Computed values

At the PBEsol+D3(BJ) level, InGaAl2N4 (P-42m) (+2% biaxial strain in the (001) plane) shows an energy difference ΔE with respect to the unstrained lattice of 5.795 meV atom⁻¹ and a mean in-plane normal stress in the tension-positive convention of 4.067 GPa.

At the evGW0@r2SCAN level, SnSi2 (I-4m2) (+2% biaxial strain in the (001) plane, other dimensions held) shows a theoretical Eg^dir of 0.772 eV.

According to DFT-PBEsol, rhombohedral CoCuAl4 (R-3m) has a frequency of the lowest Γ-point optical mode (negative values denote imaginary frequencies) of 116.4 1/cm, an ab-plane electron-phonon resistivity at 300 K of 8.063 μΩ·cm, a phonon-limited resistivity along the c axis at 300 K of 11.40 μΩ·cm, an electron-phonon interaction constant lambda of 0.311 and an electronic MFP λe (T = 300 K) of 11.55 nm.

According to hybrid DFT (HSE06), tetragonal ordered In0.4Al0.6P (I-4m2) has a unit-cell parameter a of 3.988 Å, a c-axis length of 28.24 Å, a crystallographic density Dx of 3.442 g/cm³, a mean nearest-neighbor separation of 2.428 Å, a minimum distance from P to its nearest neighbors of 2.384 Å and a d_max from P to its first coordination shell of 2.530 Å.

At the rVV10 level, PO2 (C2) (remark: without LO-TO splitting) shows a highest Γ-point phonon frequency of 842 1/cm.

At the DFT-PBEsol level, orthorhombic Al3As2Sb (Imm2) shows a bulk modulus K of 65 GPa.

According to HSE06+BSE, orthorhombic ordered Cs0.5Rb0.5NaTiO3 (Amm2) has a binding energy Eb of the lowest-energy direct exciton of 1.501 eV, a lowest dipole-allowed exciton energy of 3.742 eV and an index of refraction at 589 nm (excitons included) of 1.971.

According to PET-MAD-S 1.6 (machine-learned potential), tetragonal TaIr2Cu (I4/mmm) has a polycrystalline shear modulus in the Voigt-Reuss-Hill approximation of 85.22 GPa, a Hill Young's modulus EH of 227.9 GPa, a stiffness matrix element C11 of 290.3 GPa, a stiffness matrix element C12 of 201.4 GPa, a stiffness matrix element C13 of 207.5 GPa and a stiffness matrix element C33 of 286.4 GPa.

At the hybrid DFT (HSE06) level, orthorhombic ordered Ta1.5Nb2.5Pt (Amm2) shows a density of states N(E) averaged over approximately EF ± 0.4 eV of 0.846 states/eV per atom and a maximum phonon frequency at Γ (simulation cell) of 239.6 1/cm.

At the optB86b-vdW level, trigonal ordered RbSnP0.5Sb0.5 (P3m1) (remark: doubtful: it includes the strain energy of another functional's geometry) shows a ΔHf of -0.36 eV per atom.

At the DFT (r2SCAN) level, tetragonal BeZnGe2As4 (I-4) shows a theoretical Eg of 0.91 eV.

At the DFT-PBEsol level, cubic MgTiRhGa (F-43m) shows a directional harmonic mean hole mass ⟨1/mh*⟩⁻¹ of 0.922 m₀, a polycrystalline shear modulus in the Voigt-Reuss-Hill approximation of 53.02 GPa, a Hill Young's modulus EH of 141.6 GPa, a stiffness matrix element C11 of 168.3 GPa and a stiffness matrix element C12 of 130.0 GPa.

At the r2SCAN+D3(BJ) level, Cd2ZnS2Te (P3m1) shows an average volume per atom of 26.0 A^3/atom.

According to HSEsol, SnGeO4 (Cmmm) (remark: without LO-TO splitting) has a highest Γ-point phonon frequency of 839 1/cm.

At the EAM (force field) level, β1-Cu3Al (Fm-3m) (+1.5% uniaxial strain along [111]) (remark: without LO-TO splitting) shows a highest Γ-point phonon frequency of 401 1/cm.

When Be3N2 (Ia-3) is measured, the volume is 6.75 Å³/atom (diffraction). According to DFT (LDA), hexagonal beryllium nitride has an average volume per atom of 6.6 A^3/atom.